DFT results

At the r2SCAN meta-GGA level, Ta₂Pt₂SiGe (space group Pm, monoclinic) shows an electronic DOS in a window of about ±0.2 eV centered on the Fermi energy of 0.340 states/eV per atom.
According to PET-MAD-S 1.6 (machine-learned potential), In₇PAs₄Sb₂ (space group R3m, rhombohedral) has an elastic tensor component C44 of 20.82 GPa, an isotropic Poisson ratio (VRH) of 0.304, a Vickers hardness HV from an empirical formula of 3.575 GPa, a polycrystalline longitudinal sound velocity of 3.909 km s⁻¹, a transverse acoustic velocity vT in polycrystalline form of 2.076 km s⁻¹ and a Debye temperature from elastic constants of 222.9 K.
According to HSE06 hybrid DFT, Ba2CdSb2 (space group Cmc21) has a calculated minimum vertical band gap of 1.050 eV.
At the DFT (PBEsol) level, Ni₃AgIn₅ (space group I-4m2, tetragonal) shows an atomic volume of 18.8 Å³/atom.
At the vdW-DF3-opt2 level, Au5Zn4Ge (space group P4/mmm) (remark: doubtful: it includes the strain energy of another functional's geometry) shows an enthalpy of formation of -0.12 eV per atom.
According to r2SCAN meta-GGA, Sr₂Ni₆Sn (space group C2/m, monoclinic) (under uniaxial strain of +1% in the [100] direction) has an electronic DOS in a window of about ±0.2 eV centered on the Fermi energy of 0.861 states/eV per atom, an energy difference ΔE with respect to the unstrained lattice of 0.297 meV/atom and a σ (uniaxial, tension positive) of 0.349 GPa.
According to DFT (PBEsol), Fe₅Pt₄Ni (space group P4/mmm, tetragonal) (under uniaxial strain of +0.75% in the [001] direction) (remark: doubtful) has an energy difference ΔE with respect to the unstrained lattice of 0.518 meV/atom.
According to r2SCAN meta-GGA, VRh (space group Cmmm, orthorhombic) (under uniaxial strain of -1.5% in the [010] direction) has a maximum distance from V to its first-shell neighbors of 2.802 Å and a mean strain normal to the load axis of 0.512 %.
At the r2SCAN meta-GGA level, ordered Sn₀.₆Si₀.₄ (space group R3m, rhombohedral) shows an a of 4.332 Å, a cell parameter along the c axis of 53.01 Å, a mass per unit volume of 4.769 g/cm3, a mean nearest-neighbour distance of 2.575 Å, a shortest Sn–neighbor distance in the first coordination shell of 2.590 Å and a maximum distance from Sn to its first-shell neighbors of 2.845 Å.
According to HSE06 hybrid DFT, Ca₂LaCuSe₄ (space group Cmmm, orthorhombic) has a mass per unit volume of 4.870 g/cm3, a mean nearest-neighbour distance of 2.900 Å, an a of 8.107 Å, a cell length b of 11.94 Å, a cell parameter along the c axis of 4.218 Å and a Cu-site bond length averaged over the 6 nearest neighbours of 2.884 Å.
According to DFT (PBEsol), MoAu₅ (space group P2/m, monoclinic) (biaxially strained by +0.8% in the (001) plane) has a maximum distance from Mo to its first-shell neighbors of 2.962 Å and a strain perpendicular to the (001) plane of -1.284 %.
According to M06-SX, CdTe (space group R-3m) has a calculated minimum vertical band gap of 1.478 eV and a mh* (harmonic average over directions) of 0.332 m_0. When CdTe (F-43m) is measured, the band gap is 1.4 eV (p-type electrode). When CdTe (zincblende, F-43m) is measured, the hole mass is 0.66 m_e (77 K).
At the AM05 level, 3C-carborundum ((111) plane strained biaxially by +2%, remaining dimensions unchanged) (remark: without LO-TO splitting) shows a highest optical phonon frequency at Γ of 771 cm-1. Experiment gives unstrained SiC (3C (zinc blende), F-43m) a highest zone-centre phonon of 797.5 cm⁻¹ (292 K, FTIR reflectance).
At the PET-OMat-S (machine-learned potential) level, CdZn₃S₃Te (space group R3m, rhombohedral) shows a lowest zone-centre optic mode frequency (negative when imaginary) of 59.03 cm-1.
According to mBEEF, arsenic(II) sulfide (space group Cmc2₁, orthorhombic) has a calculated energy gap of 0.00 eV. As measured, AsS (P21/c) has a band gap of 2.4 eV (single crystal, photoconductivity threshold).
At the MS0 level, MgHg₃Se₃Te (space group P3m1, trigonal) (biaxially strained by +1.5% in the (11-20) plane) shows a calculated energy gap of 0.00 eV.
According to r2SCAN meta-GGA, Au₂AgPd₇Sn₂ (space group Cm, monoclinic) has an enthalpy of formation of -0.27 eV per atom.
According to r2SCAN meta-GGA, Fe₄CoPd₃ (space group P4/mmm, tetragonal) has an electronic DOS in a window of about ±0.2 eV centered on the Fermi energy of 0.574 states/eV per atom, an electron spin polarization in an energy window around EF of -58.35 % and a largest local magnetic moment (spin contribution) of 3.301 Bohr magnetons.
According to HSE06 hybrid DFT, RbCdBiBr₆ (space group P312, trigonal) has an enthalpy of formation of -1.19 eV per atom.
At the DFT-LDA level, AgMn₂SbTe₄ (space group I-42m, tetragonal) (lattice fixed to that of AgCu₂SbTe₄) shows a calculated energy gap of 0.00 eV.
At the HSE06 hybrid DFT level, Co4Al3Ga (space group P4/mmm) (at 10 GPa) shows a calculated energy gap of 0.00 eV.
According to r2SCAN+D3(BJ), C9H4Cl3IO (space group P-1) (remark: doubtful) has a me* of 2.50 m_0.
At the HSE06 hybrid DFT level, Sr4CaZn (space group P4/mmm) (-1.2% biaxial strain in the (001) plane) shows a calculated energy gap of 0.00 eV.
According to r2SCAN meta-GGA, In₃Se₃S (space group R-3m, rhombohedral) has an atomic volume of 26.8 Å³/atom.